Computed values

* Sc5RhPd4 (space group P4/mmm): MACE-MPA-0 (machine-learned potential) shear modulus (Hill average) 36.40 GPa, Young's modulus (Hill average) 97.99 GPa, elastic constant C11 146.5 GPa, elastic constant C12 84.95 GPa, elastic constant C13 88.13 GPa, elastic constant C33 140.2 GPa
* Sr3Sc2O7 (space group I4/mmm): SOGGA volume 14.2 Å³ per atom
* C16H15 (space group P-1), at 1.5 GPa: HSE06+D3(BJ) (remark: doubtful: the cell isn't fully relaxed) calculated band gap 1.70 eV
* Ce2ZnNiN (space group P4/mmm): DFT-r2SCAN bulk modulus 100 GPa
* C8H4N2 (space group P2_1/c), under 1.5 GPa pressure: r2SCAN+D3(BJ) volume 10.0 Å³ per atom [observed: C8H4N2 (P21/c) at ambient pressure: volume = 11.77 Å³/atom (293 K, diffraction)]
* Sr2NiPt3Si4 (space group P-4m2): PET-OMat-S (machine-learned potential) shear modulus (Hill average) 35.15 GPa, Young's modulus (Hill average) 95.35 GPa, elastic constant C11 163.5 GPa, elastic constant C12 65.40 GPa, elastic constant C13 98.07 GPa, elastic constant C33 148.4 GPa
* SrMg5P4 (space group P-3m1): MACE-MPA-0 (machine-learned potential) elastic constant C44 28.37 GPa, Poisson's ratio (Hill average) 0.321, longitudinal speed of sound in a polycrystal 6.001 km/s, transverse speed of sound in a polycrystal 3.079 km/s, elastic Debye temperature 370.2 K
* ordered Ba1.5Sr0.5WO3F4 (space group P1): PET-OMat-S (machine-learned potential) bulk modulus 54 GPa